Computed values

Formula & Symmetry & Method & Remark & ΔE$_f$ [eV atom⁻¹] & experimental value \\
\hline
Cu2ClBr & Amm2 & PBEsol & - & -0.21 & - \\
LaCsSi$_4$ & Pmmm, No. 47 & PBEsol & - & -0.26 & - \\
NiPt$_3$Ge$_2$Si$_2$ & Pm, No. 6 & r2SCAN & doubtful: it includes the strain energy of another functional's geometry & -0.53 & - \\
CuAuSn8 & C222 & PBE & doubtful: it includes the strain energy of another functional's geometry & -0.01 & - \\
TiNiSb & F-43m & AM05 & - & -0.45 & - \\
GaCr$_3$ & Pm$\bar{3}$n, No. 223 & PBEsol & - & -0.08 & formation enthalpy -47.1 kJ/mol, or -0.122 eV per atom (give or take 0.019, by high-temperature direct synthesis calorimetry) \\
Cr$_3$IrCo$_3$C$_7$ & Cmcm, No. 63 & PBE & - & 0.60 & - \\
KSbHf2O6 & I-42m & PBEsol & - & -2.69 & - \\
Ni$_2$Si & Fm$\bar{3}$m, No. 225 & PBE & - & -0.40 & Ni2Si (Pnma): formation enthalpy -33.5 kcal/mol (298 K) \\
Zn$_3$SSe$_2$ & P$\bar{3}$m1, No. 164 & LDA & - & -0.49 & - \\
MgLi$_2$I$_4$ & P$\bar{4}$2m, No. 111 & PBE & - & -1.26 & - \\
PbC$_5$ & P3m1, No. 156 & r2SCAN & - & 1.37 & - \\